Simulation summary

At the PBEsol+SOC level, a (10-10)-oriented hexagonal PbAgSm surface [P6_3mc] (d_slab = 4.2 Å) (remark: doubtful) shows an electronic DOS in a window of about ±0.2 eV centered on the Fermi energy of 4.013 states/eV per atom.
At the mBEEF level, a Ni substitutional on Al (6-fold site) in andalusite (Al2SiO5) (substitution level 1/8) (remark: doubtful: it includes the strain energy of another functional's geometry) shows an energy of substitution of 5.77 eV.
At the r2SCAN+rVV10 level, the neutral C vacancy (site 3 of 3) in monoclinic Nb3Ti5C4 [Cm] (supercell of 24 atoms) shows an electronic DOS in a window of about ±0.4 eV centered on the Fermi energy of 0.653 states/eV per atom.
According to MACE-MPA-0 (machine-learned potential), an Al substitutional on Zn (site 1 of 4) in orthorhombic Zn6SeTe5 [Pmm2] (substitution level 1/12) has an energy of substitution of 0.42 eV.
At the LDA level, orthorhombic PtMg2H4 [Fmmm] shows an electronic DOS in a window of about ±0.4 eV centered on the Fermi energy of 0.096 states/eV per atom.
At the r²SCAN level, a neutral H interstitial in La2PtPdP2 [P-6m2] (24-atom cell) shows a maximum host-atom displacement of 0.114 angstrom.
At the PBEsol level, a (010) film of W5Ag (about 14 Å thick ({100} on the underlying cubic axes), with Re for the outermost W) shows an average distance from each atom to its closest neighbor of 2.650 angstrom, a geometric thickness (center to center of the outermost atoms) of 11.90 angstrom and a first-neighbor distance from a substitutional site to the film's host atoms of 2.586 angstrom.
At the r²SCAN level, a (100)-oriented tetragonal In6Ir4Ba surface [I-42m] (d_slab = 10.5 Å) shows a vacuum work function of 4.05 eV.
At the PBEsol level, a neutral Hf vacancy in HfCo5 [F-43m] (24-atom cell) shows an electronic DOS in a window of about ±0.4 eV centered on the Fermi energy of 1.337 states/eV per atom, a DOS spin polarization near E_F of -67.73 %, a total spin moment per cell of 29.54 μB and a maximum site-projected spin moment of 1.791 μB.
At the MACE-MPA-0 (machine-learned potential) level, a Sb substitutional on S (site 5 of 5) in triclinic Sr2B2S5 [P1] (substitution level 1/20) shows an energy of substitution of 3.22 eV.
At the MS1 level, a neutral Sr vacancy (12-fold site) in SrYO [P-1] (36-atom cell, from the pure elements) (remark: doubtful: it includes the strain energy of another functional's geometry) shows a defect formation energy of 0.99 eV.
At the SCAN+rVV10 level, a (010)-oriented monoclinic SnNb2Hf surface [P2_1/m] (d_slab = 5.4 Å) shows an electronic DOS in a window of about ±0.2 eV centered on the Fermi energy of 1.128 states/eV per atom.
At the HSEsol level, a (100)-oriented tetragonal AlIn4P5 surface [I-4m2] (d_slab = 6.1 Å) shows a calculated energy band gap of 1.09 eV. Measurements on Al0.2In0.8P (P63mc) find a band gap of 1.8 eV (nanostructure, 300 K, broad cathodoluminescence peak assigned to the shell).
According to HSE06, the (001) surface of Ba2Cu4Zn5 [C2/m] (12.4 Å film) has an electronic DOS in a window of about ±0.2 eV centered on the Fermi energy of 0.412 states/eV per atom.
At the HSE06 level, a Se substitutional on S (site 1 of 3) in orthorhombic Cu2GeS3 [Fdd2] (substitution level 1/12) (remark: doubtful: it includes the strain energy of another functional's geometry) shows an energy of substitution of 0.25 eV.
At the HISS level, the (010) surface of Y2Hf2N3 [C2/m] (5.0 Å film) (remark: doubtful: it includes the strain energy of another functional's geometry) shows a surface energy γ of 2.06 J m⁻².